Computed values

compound  space group  case  expt.  method  remark  result
Cd2Zn2S3Se  Pm  neutral S vacancy (site 1 of 3), 32-atom cell, from the pure elements  -  PET-MAD-S 1.6 (machine-learned potential)  -  formation energy 2.42 eV
LiBSe2(11-20) surface  P3m1  d_slab = 8.8 Å  -  HSE06@PBE  -  electron affinity 2.77 eV
Sc2InAlN4  Pmm2  -  -  r2SCAN meta-GGA  -  hole mass (harmonic mean over directions) 0.588 m_e
Ga2TeSe  R3m  two-dimensional structure, layer count 3  -  PBE+D3(BJ)  doubtful  ionization energy 4.45 eV
AuAgS(100) surface  Cmcm  d_slab = 8.9 Å  -  DFT (PBEsol)  -  surface energy 0.09 J/m2
Ti4CN3(010) surface  C2/m  d_slab = 6.0 Å  -  DFT (PBEsol)  -  mean distance to the nearest neighbour 1.997 Å; distance between the film's outermost nuclei 4.614 Å; shortest distance between two atoms 1.945 Å
Te2GeO6(010) surface  P2_1/c  d_slab = 13.8 Å  -  r2SCAN meta-GGA  doubtful: it includes the strain energy of another functional's geometry  surface energy 0.96 J/m2
Ti4Hf2C3N3  P1  neutral Ti_Hf center (next to 4 C and 2 N), 24-atom host supercell, chemical potentials taken from the elemental phases  -  r2SCAN meta-GGA  -  formation energy 0.01 eV
PtNiAl2  Pmmm  (110) surface, 10.6 Å film  -  LDA (VWN)  doubtful: it includes the strain energy of another functional's geometry  surface energy 1.60 J/m2
Ti2N2O  Cmc21  -  -  DFT (PBEsol)  -  theoretical band gap 2.12 eV
Al8Ni3CoFe4  Pm-3m  -  -  DFT (PBE)  -  net magnetic moment 0.00 μB/atom
L12 Pd3Fe  -  -  ordered moment = 2.73 μB (ordered AuCu3 type, for Fe)  DFT (PBE)  -  density of states within about 0.4 eV of the Fermi level 1.034 states/eV per atom; spin polarisation near the Fermi level -46.49 %; largest spin moment on one atom 3.293 μB
CdCl2-type CoCl2  -  two-dimensional structure, layer count 2  -  HSE06 hybrid DFT  doubtful: the differences between the cells may be largely numerical noise or rounding  electron affinity 4.01 eV
D03 CoFe3  Fm-3m  -  -  PET-OMat-S (machine-learned potential)  -  volume 11.5 Å³/atom
AlInPAs  Pmm2  Hg_Al center, 1-in-8 replacement  -  r2SCAN meta-GGA  doubtful  substitution energy 2.30 eV
PtBaAs(001) surface  P2_13  d_slab = 6.7 Å  -  BLYP  doubtful: it includes the strain energy of another functional's geometry  surface energy 0.43 J/m2
MnP-type NiSi(001) surface  -  d_slab = 5.5 Å  NiSi (Pnma): work function = 4.7 eV  DFT (PBE)  -  work function 4.17 eV
AgInI4  P2/m  sheet, 2 layers  -  HSE06 hybrid DFT  -  ionization energy 6.27 eV
MoGeSi  I4mm  neutral C_i center, 27-atom supercell  -  PW91  -  density of states within about 0.4 eV of the Fermi level 0.241 states/eV per atom
Ni4Pt2Fe(11-20) surface  R-3m  d_slab = 5.3 Å  -  DFT (PBE)  -  mean distance to the nearest neighbour 2.450 Å; distance between the film's outermost nuclei 4.107 Å; shortest distance between two atoms 2.356 Å
VCrO4-III(110) surface  -  d_slab = 4.6 Å  -  DFT (PBE)  -  largest spin moment on one atom 2.627 μB
Y2O3(010) surface  Pbcn  d_slab = 11.6 Å  -  rSCAN  -  ionization energy 5.67 eV
L12-ordered CuAu3(111) surface  -  d_slab = 6.9 Å  -  r2SCAN meta-GGA  doubtful  density of states within about 0.2 eV of the Fermi level 0.421 states/eV per atom
monoclinic AlGaO3(001) surface  -  d_slab = 11.0 Å  -  PBE0@PBE  -  ionization energy 8.55 eV
TiHf3Si2Ge2  Fmmm  -  -  DFT (PBEsol)  -  mean distance from Hf to its 12 nearest neighbours 2.910 Å
Sc2F3Br3  R3  sheet, 2 layers  -  PBE0+D3(BJ)  -  theoretical smallest direct gap 4.548 eV
FeLiP  P4/nmm  neutral V_Li center, 24-atom supercell  -  vdW-DF-C09  -  density of states within about 0.4 eV of the Fermi level 0.711 states/eV per atom
orthorhombic MnP  Pnma  (001) surface, 11.7 Å film  -  r2SCAN meta-GGA  -  density of states within about 0.2 eV of the Fermi level 0.597 states/eV per atom; spin polarisation near the Fermi level -27.83 %; largest spin moment on one atom 3.082 μB
K3CsCl2I2  I4/mmm  -  -  DFT (PBEsol)  -  volume 40.5 Å³/atom
MgZnO2  P3m1  Cu substituting for Zn (site 2 of 2), 1 in 8  -  LDA+U  -  net spin moment of the cell 1 μB; largest spin moment on one atom 0.550 μB
TiN  P-6m2  -  TiN (Fm-3m): volume = 9.49 Å³/atom (diffraction)  DFT (PBEsol)  -  volume 9.5 Å³/atom
W2TaN3  P-6m2  neutral Ta_W center, 24-atom supercell  -  r2SCAN meta-GGA  -  density of states within about 0.4 eV of the Fermi level 0.407 states/eV per atom